DFT results

Q: What does r²SCAN+rVV10 give for Sr3AgGa (space group Cmcm)?
A: The colour parameter L* is 78, the redness (a*) is 6, the b* is 7 and the C* (CIELAB color) is 9.

Q: What does r²SCAN give for ScHfNiSi2 (space group C2/m)?
A: The imaginary part of the interband dielectric function at 0.5 eV is 37, the imaginary part of the interband dielectric function at 0.75 eV is 35, the imaginary part of the interband dielectric function at 1 eV is 31, the imaginary part of the interband dielectric function at 1.25 eV is 24, the imaginary part of the interband dielectric function at 1.5 eV is 19 and the imaginary part of the interband dielectric function at 2 eV is 19.

Q: What does r²SCAN give for Ca3Mg3In2 (space group P-62m)?
A: The 5s orbital population per In atom (occupied states) is 1.7, the band center ε_5s − E_F of occupied In states is -5.41 eV, the 5p orbital population per In atom (occupied states) is 3.5 and the band center ε_5p − E_F of occupied In states is -1.53 eV.

Q: What does r²SCAN give for CaCu2GaGe (space group Imm2)?
A: The unscreened plasma energy of the conduction electrons is 5.60 eV, the smallest eigenvalue of the unscreened plasma frequency tensor is 4.90 eV, the lowest-energy plasmon is 13.99 eV, the α_s (opaque sample) is 42 %, the VLT (10 nm film) is 29 % and the width of the hyperbolic region is 0.00 eV.

Task: estimate the r²SCAN result for LaFeSi2 (space group P2_1/m).
Answer: elastic stiffness constant C46 0.1 GPa

Q: What does r²SCAN+rVV10 give for K2TlRhBr6 (space group R-3)?
A: The mean Bader atomic volume of potassium is 23.7 Å³, the mean Bader atomic volume of thallium is 30.3 Å³, the mean Bader atomic volume of rhodium is 14.7 Å³ and the mean Bader atomic volume of bromine is 37.7 Å³.

Task: estimate the r²SCAN+rVV10 result for KIO2Cl2 (space group Cmcm).
Answer: ΔE_hull 56 meV atom⁻¹, cohesive energy 2.70 eV/atom, ρ 2.96 g/cm³ and ΔE_f with SOC -0.912 eV/atom

Task: estimate the r²SCAN+U result for inverse spinel NiMn2O4 (space group Imma).
Answer: mean atoms-in-molecules (AIM) charge on Ni 1.31 e, mean atoms-in-molecules (AIM) charge on Mn 1.76 e and mean atoms-in-molecules (AIM) charge on O -1.21 e

Task: estimate the r²SCAN result for Ca2CoIr3 (space group R-3m).
Answer: volume 17.2 Å3/atom

Q: What does r²SCAN give for Ca2IrGa2 (space group C2/c)?
A: The colour parameter L* is 75, the redness (a*) is 2, the b* is 5 and the C* (CIELAB color) is 5.

Task: estimate the r²SCAN result for Y3Pt3Al (space group Cmcm).
Answer: reflectance at a wavelength of 450 nm 43 %, reflectance at a wavelength of 550 nm 57 %, reflectance at a wavelength of 633 nm 58 % and reflectance at a wavelength of 650 nm 58 %

Task: estimate the r²SCAN result for TiAsSe (space group Immm).
Answer: reflectance at a wavelength of 450 nm 53 %, reflectance at a wavelength of 550 nm 48 %, reflectance at a wavelength of 633 nm 50 % and reflectance at a wavelength of 650 nm 51 %

Task: estimate the r²SCAN result for AgC3O4N (space group Pbca).
Answer: volume 11.3 Å3/atom
As measured, it has a volume of 11.30 Å³/atom (293 K, diffraction).

Q: What does r²SCAN give for Ca2Rh2Zn15 (space group R-3m)?
A: The mean Bader atomic volume of calcium is 13.8 Å³, the mean Bader atomic volume of rhodium is 18.8 Å³ and the mean Bader atomic volume of zinc is 15.4 Å³.

Task: estimate the r²SCAN result for ScRh5In4 (space group P4/mmm).
Answer: unscreened plasma energy of the conduction electrons 3.82 eV, smallest eigenvalue of the unscreened plasma frequency tensor 2.91 eV, lowest-energy plasmon 12.69 eV, α_s (opaque sample) 47 %, VLT (10 nm film) 30 % and width of the hyperbolic region 0.00 eV

Q: What does r²SCAN give for WFeIr2 (space group Pmmm)?
A: The total magnetic moment per atom is 0.71 μB/atom.